Calculated properties

[MACE-MPA-0 (machine-learned potential)] tetragonal titanium(IV) oxide (P4_2/nmc, no. 137): volume = 10 Å^3/atom [measured: TiO2 (P42/mnm): volume 10.38 Å³/atom (diffraction)]
[PET-OMat-S (machine-learned potential)] orthorhombic ordered Co2Si0.5Ge0.5 (Pmc2_1, no. 26): volume = 11 Å^3/atom
[MACE-MPA-0 (machine-learned potential)] MgHgSe2 (P3m1): volume = 29 Å^3/atom
[DFT-LDA] hexagonal ordered W0.5Mo0.5N (P6_3/mmc, no. 194): volume = 10 Å^3/atom
[GGA-PBE] hexagonal PbSe2Ta (P-6m2, no. 187): volume = 25 Å^3/atom [measured: volume 23.96 Å³/atom (diffraction)]
[PET-OMAD-S (machine-learned potential)] cubic ordered Sn0.5Ge0.5 (F-43m, no. 216): volume = 29 Å^3/atom
[GGA-PBE] LiMg5 (P-62m): volume = 22 Å^3/atom
[GFN1-xTB (tight binding)] monoclinic Ge9SiSn2 (Cm, no. 8): volume = 25 Å^3/atom
[r²SCAN] monoclinic GaIn2N6Sc3 (C2/m, no. 12): volume = 12 Å^3/atom
[PBE+D3(BJ)] monoclinic PtS4Sn (P2/m, no. 10): volume = 20 Å^3/atom
[GGA-PBEsol] gold: volume = 17 Å^3/atom [measured: volume 16.88 Å³/atom (293 K, diffraction)]
[GGA-PBEsol] hexagonal titanium monoaluminide (P-6m2, no. 187): volume = 16 Å^3/atom
[MACE-MPA-0 (machine-learned potential)] tetragonal Ba2O6SnTi (P4mm, no. 99): volume = 14 Å^3/atom
[DFT-LDA] CdSnPbCl6 (P312): volume = 27 Å^3/atom
[PW91] orthorhombic GeHfO8Sn2 (Immm, no. 71): volume = 12 Å^3/atom
[GGA-PBE] YNi2Ge2 (I4/mmm): volume = 16 Å^3/atom
[GGA-PBEsol] monoclinic AlInN3Sc (Cm, no. 8): volume = 11 Å^3/atom
[r²SCAN] TaNbAs2 (Cm): volume = 17 Å^3/atom
[GGA-PBEsol] rhombohedral ordered InGa0.5Al0.5O3 (R-3, no. 148): volume = 11 Å^3/atom
[GGA-PBEsol] AuCu3O2 (R-3m): volume = 14 Å^3/atom
[GGA-PBEsol] tetragonal AsCuSiZr (P4/nmm, no. 129): volume = 16 Å^3/atom
[GGA-PBEsol] A-type Y2O3 (P-3m1): volume = 13 Å^3/atom [measured: Y2O3 (Ia-3): volume 14.89 Å³/atom (diffraction)]
[GGA-PBEsol] tetragonal O8Si2SnW (I-4m2, no. 119): volume = 11 Å^3/atom
[r²SCAN] TiNbW2Al12 (I4/mmm): volume = 15 Å^3/atom
[r2SCAN+D3(BJ)] 10H-plumbous iodide (P3m1, no. 156): volume = 43 Å^3/atom [measured: PbI2 (R-3m): volume 41.84 Å³/atom (diffraction)]
[GGA-PBE] hexagonal DyGa2 (P6/mmm, no. 191): volume = 22 Å^3/atom [measured: volume 20.70 Å³/atom (diffraction)]
[GGA-PBEsol] monoclinic As2Au2P (C2/m, no. 12): volume = 21 Å^3/atom
[GGA-PBEsol] monoclinic CoCu4 (C2/m, no. 12): volume = 11 Å^3/atom
[MACE-MPA-0 (machine-learned potential)] CdMgZn4O6 (R3): volume = 13 Å^3/atom
[GGA-PBE] triclinic ordered Li3SbSe0.5S2.5 (P1, no. 1): volume = 21 Å^3/atom
[GGA-PBE] orthorhombic PtSi2Zr (Pmn2_1, no. 31): volume = 16 Å^3/atom
[GGA-PBEsol] In4GaB3Al2Sb10 (C2): volume = 27 Å^3/atom